[DFT (PBEsol)] TaSiC2 (R3m, no. 160) (remark: without LO-TO splitting): maximum zone-center phonon frequency (no LO-TO splitting) = 719 cm^-1
[r2SCAN meta-GGA] ZrTiC2 (R-3m), (11-20) surface, 8.0 Å film: vacuum work function = 3.71 eV
[DFT-LDA] Ni6GaSn (P-6m2, no. 187): DOS within ~0.4 eV of EF = 0.876 states/eV per atom
[MACE-MPA-0 (machine-learned potential)] Ba2CuO2Cl (R-3m), neutral Cu vacancy, 24-atom cell, from the pure elements: E_form = 1.01 eV
[r2SCAN meta-GGA] zinc indium telluride (ZnIn2Te4) (I-4, no. 82), neutral missing indium atom (site 2 of 2), 35-atom supercell, elemental reference states (remark: doubtful: it includes the strain energy of another functional's geometry): E_form = 2.45 eV
[DFT (PBE)] W4S7Se (P3m1, no. 156): calculated maximum gap around the Fermi energy = 0.739 eV, calculated gap between the highest occupied and lowest unoccupied levels = 0.739 eV
[DFT (PBE)] VSi (Amm2), (010) surface, 9.0 Å film: average nearest-neighbor distance = 2.476 Å, distance between the top and bottom atomic planes of the slab = 7.395 Å, minimum atomic pair distance r_min = 2.445 Å
[HSE06@PBE] PbSnTe2 (110) (P4/mmm, no. 123), 19.4 Å thin film: calculated smallest direct gap = 0.979 eV
[DFT (PBEsol)] Ta3CN2 (010) (Amm2, no. 38), 9.2 Å thin film: vacuum work function = 4.48 eV
[DFT (PBEsol)] MgNiF4 (100) (Cmmm, no. 65), 13.2 Å thin film (remark: doubtful: it includes the strain energy of another functional's geometry): surface energy σ = 0.71 J m-2
[PET-MAD-S 1.6 (machine-learned potential)] ThCd3 (0001) (P6_3/mmc, no. 194), 7.3 Å thin film: surface energy σ = 1.10 J m-2
[r2SCAN meta-GGA] tetragonal YC2 (I4/mmm): unit-cell parameter a = 3.677 Å, cell parameter along the c axis = 6.182 Å, ρ = 4.487 g/cm3, average nearest-neighbor distance = 1.678 Å, minimum atomic pair distance r_min = 1.296 Å; vs experiment: a = 3.664, c = 6.169 Å (diffraction), density = 4.528 g/cm³ (CaC2 type)
[MACE-MPA-0 (machine-learned potential)] alpha-cristobalite silica: cell volume per atom = 15.5 Å^3/atom; vs experiment: volume = 14.35 Å³/atom (diffraction)
[DFT (PBEsol)] wurtzite ZnS (P63mc), (11-20) surface, 5.7 Å film: average nearest-neighbor distance = 2.264 Å, distance between the top and bottom atomic planes of the slab = 4.023 Å, minimum atomic pair distance r_min = 2.237 Å
[SevenNet-l3i5+D3(BJ) (machine-learned potential)] MgSn2O3 (P2_1/m, no. 11), neutral antisite magnesium on the tin sublattice (site 1 of 2), 24-atom supercell, elemental reference states: E_form = -1.82 eV
[DFT (PBE)] TiCrC2 (R-3m, no. 166), phosphorus replacing carbon, 1-in-14 replacement: unit-cell parameter a = 3.011 Å, cell parameter along the c axis = 14.61 Å, mean dopant–neighbour distance over the 6 closest atoms = 2.351 Å
[PW91] SnGe2SeTe2 (010) (Cm, no. 8), 6.3 Å thin film (remark: doubtful: it includes the strain energy of another functional's geometry): surface energy σ = 0.33 J m-2
[r2SCAN meta-GGA] PdNiSi2 (Pmn2_1, no. 31), neutral antisite palladium on the nickel sublattice, 32-atom supercell, elemental reference states: E_form = -0.21 eV
[DFT-LDA] Al4TeSeS2 (Pm, no. 6): cell volume per atom = 25.0 Å^3/atom
[PBE+D3(BJ)] niobium disulfide (NbS2) (P6_3/mmc, no. 194): unit-cell parameter a = 3.299 Å, cell parameter along the c axis = 11.52 Å, ρ = 4.803 g/cm3, average nearest-neighbor distance = 2.464 Å, average spacing between neighboring layers = 5.760 Å; vs experiment: a = 3.31 Å (2H), density = 4.41 g/cm³ (hexagonal)
[DFT (PBE)] Si3GeCSn (P1) (remark: doubtful: it includes the strain energy of another functional's geometry): enthalpy of formation = 0.24 eV per atom
[DFT (PBEsol)] Pt6AgAu5 (I4mm, no. 107): cell volume per atom = 15.9 Å^3/atom
[DFT (PBE)] TlIn (11-20) (R-3m, no. 166), 10.4 Å thin film: DOS within ~0.2 eV of EF = 0.638 states/eV per atom
[MACE-MPA-0 (machine-learned potential)] GeBiSbSe4 (R3m, no. 160) (remark: doubtful: it includes the strain energy of another functional's geometry): enthalpy of formation = -0.27 eV per atom